Simulation summary

- Ge2HfSi6Ti3 (C2): LDA electronic density of states near the Fermi level (within about 0.4 eV) 0.358 states/eV per atom
- BaMnGa2Ge (P2/m), In substituting for Ga, 1 in 12: HSE06 ΔE_sub 0.52 eV
- As2Ga5P3 (Imm2), (100) face, 5.9-Å-thick slab: HISS calculated bandgap energy 1.21 eV; vs experiment: bulk GaAs0.4P0.6 (alloy, F-43m): band gap 2.1 eV (300 K)
- W2C (P-31m), Mg substituting for W, 1 in 18: HSE06 electronic density of states near the Fermi level (within about 0.4 eV) 0.372 states/eV per atom
- CrMo2N4V (P3m1), (11-20) face, 4.2-Å-thick slab: LDA electronic density of states near the Fermi level (within about 0.2 eV) 0.661 states/eV per atom
- InSeTl (C2/m): PBEsol formation energy from the elements -0.30 eV/atom
- Mg3Cd4ZnO8 (Pmm2), neutral O vacancy (next to 1 Cd and 5 Mg), 32-atom cell: r2SCAN calculated maximum gap around the Fermi energy 0.407 eV, calculated E_LUMO − E_HOMO 0.407 eV
- Nb2PtS8Ti (P3m1), neutral S_i center, 36-atom supercell: rVV10 electronic density of states near the Fermi level (within about 0.4 eV) 0.411 states/eV per atom